First-principles data

ZrAuIn (P42/mmc) / r2SCAN / V/N 23.4 Å³/atom
orthorhombic Y2Ga3 (Cmcm) / r2SCAN / V/N 22.1 Å³/atom
AlSb (Cm) / PET-OMAD-S (machine-learned potential) / V/N 24.4 Å³/atom; vs measured: AlSb (F-43m): volume = 28.86 Å³/atom (diffraction)
cubic Pd (Im-3m) / HSE06 / V/N 15.0 Å³/atom; vs measured: Pd (Fm-3m): volume = 14.75 Å³/atom (diffraction)
orthorhombic SrSn3Ti4O12 (Amm2), -1.5% strain applied along the [010] axis / r2SCAN / V/N 13.4 Å³/atom
monoclinic ordered Si0.5Sn0.25Ge0.25 (C2/m) / PBEsol (remark: doubtful: a label or description may not fit the structure that was computed) / V/N 26.3 Å³/atom
rhombohedral Po (R-3m) / PBEsol / V/N 35.8 Å³/atom; vs measured: volume = 36.61 Å³/atom (diffraction)
Ba4TiSn2RuO12 (R-3m) / MACE-MPA-0+D3(BJ) (machine-learned potential) / V/N 14.4 Å³/atom
InSn2 (I4/mmm) / PBEsol / V/N 26.3 Å³/atom
Li2TeBr6 (R-3) / HSE06+D3(BJ) / V/N 26.0 Å³/atom
trigonal Zr3Pd4In2 (P-3m1), P = 9 GPa / MACE-MPA-0 (machine-learned potential) / V/N 17.6 Å³/atom
monoclinic LaV2O6 (C2/m), +3% biaxial strain parallel to (010) / PET-OMat-S (machine-learned potential) / V/N 17.1 Å³/atom
rhombohedral Hf3O (R32) / MACE-MPA-0 (machine-learned potential) / V/N 17.2 Å³/atom
tetragonal Mg2HgZnS4 (I-42m) / PET-OMat-S+D3(BJ) (machine-learned potential) / V/N 22.3 Å³/atom
tetragonal NbAg (P4/mmm) / LDA / V/N 16.4 Å³/atom
tetragonal CoNi2Cd (P4/mmm) / PBEsol / V/N 12.5 Å³/atom
cubic KBaHgSb (F-43m) / MACE-MPA-0+D3(BJ) (machine-learned potential) / V/N 34.4 Å³/atom
monoclinic TaTiW4 (C2/m), -1.6% strain applied along the [010] axis / r2SCAN / V/N 16.2 Å³/atom
monoclinic CsRb3Cu2Sn2 (Pm) / LDA / V/N 35.2 Å³/atom
orthorhombic Si2CN4 (Aea2), -3% biaxial strain parallel to (010) / PBEsol / V/N 12.7 Å³/atom
orthorhombic PbZn2O3 (Immm) / r2SCAN+D3(BJ) / V/N 12.4 Å³/atom
hexagonal LaZnGa (P6_3/mmc) / PBEsol / V/N 22.4 Å³/atom
tetragonal Ti2Fe (I4/mmm), +1.5% biaxial strain parallel to (110) / r2SCAN / V/N 14.3 Å³/atom
orthorhombic BaCoO2 (Cmme), +1.5% biaxial strain parallel to (010) / SevenNet-0 (machine-learned potential) / V/N 16.0 Å³/atom; vs measured: unstrained BaCoO2 (P3121): volume = 16.62 Å³/atom (diffraction)
Gd2S3-type Y2O3 (Pnma), -1% strain applied along the [010] axis / PBEsol / V/N 12.5 Å³/atom; vs measured: unstrained Y2O3 (Ia-3): volume = 14.89 Å³/atom (diffraction)
PdSn4 (Ccce), +3% uniaxial strain along [100] / r2SCAN / V/N 24.4 Å³/atom; vs measured: unstrained PdSn4 (Ccce): volume = 23.55 Å³/atom (diffraction)
rhombohedral Rb2KAg3Sb2 (R-3m), +1% biaxial strain parallel to (10-10) / PET-OMat-S (machine-learned potential) / V/N 35.0 Å³/atom
monoclinic ordered Sn1.5Ge3.5C (Cm) / r2SCAN / V/N 20.9 Å³/atom
orthorhombic B4NP2As (Pmm2), P = 1 GPa / HSE06+D3(BJ) / V/N 13.5 Å³/atom
monoclinic Cd2HfZrN4 (P2/m) / PBEsol / V/N 12.5 Å³/atom
Pb2CuFeO3S (P4/nmm) / PBEsol / V/N 14.7 Å³/atom
orthorhombic ordered AgTe0.5S0.5 (Cmc2_1) / optPBE-vdW / V/N 25.8 Å³/atom